Computed values

compound, space group, system, method, remark, result, observed
GdNbO4, "Cmmm, No. 65", -, PBE, -, ΔHf -3.00 eV atom⁻¹, -
GeTe, -, sheet, PBEsol, -, avg. NN distance rNN 2.696 Å; height difference Δz between the highest and lowest atoms 3.036 Å; a-axis length 4.168 Å; lattice parameter b 4.216 Å; average distance from the Te site to its 3 nearest neighbors 2.812 Å, -
2H delafossite CuInO2, -, (11-20) plane strained biaxially by +0.8%, PBE, without LO-TO splitting, highest optical phonon frequency at Γ 661 1/cm, "unstrained CuInO2 (3-layer polytype, R-3m): highest zone-centre phonon 678 cm⁻¹ (powder, Raman)"
GeSi2O6, "C222, No. 21", -, PBE, -, me* 0.54 m₀, -
Pb2HfTiO6, "P4/mmm, No. 123", 3 GPa, PBEsol, doubtful, me* 0.73 m₀, -
W2MoO9, "Cmmm, No. 65", (001) plane strained biaxially by -1%, PBEsol, -, a-axis length 7.333 Å; lattice parameter b 12.67 Å; c-axis lattice parameter 3.807 Å; crystal density 5.705 g/cc; avg. NN distance rNN 1.891 Å; shortest O–neighbor distance in the first coordination shell 1.882 Å, -
Nb3Ti2N5, "I4/mmm, No. 139", -, LAK, -, ΔHf -1.37 eV atom⁻¹, -
Sn3S2Se, C2/m, -2% uniaxial strain along [001], rev-vdW-DF2, -, distance from selenium to the furthest atom in its first coordination sphere 3.004 Å; mean lateral strain ε_lat 0.620 %, -